RbCoO2 (C222)
functional: r²SCAN+U
atomic volume: 17.8 A^3/atom

YMgGa (P4/nmm)
functional: DFT (PBE)
atomic volume: 23.2 A^3/atom
lab value: YMgGa (P-62m): volume 22.47 Å³/atom (293 K, diffraction)

PbSc2Se4 (R-3m)
functional: DFT (r2SCAN)
atomic volume: 26.4 A^3/atom

CsBC2N4 (I-42d)
functional: r²SCAN+rVV10
atomic volume: 17.7 A^3/atom

AgFeCrO5 (C2/c)
functional: r²SCAN+rVV10
atomic volume: 11.9 A^3/atom

GeF2 (P3121)
functional: r²SCAN+rVV10
atomic volume: 15.5 A^3/atom
lab value: GeF2 (P212121): volume 16.73 Å³/atom (diffraction)

Tl2NiCoCl6 (P21/c)
functional: r²SCAN+U+rVV10
atomic volume: 22.6 A^3/atom

Ca3SiH2 (Cmcm)
functional: DFT (r2SCAN)
atomic volume: 20.3 A^3/atom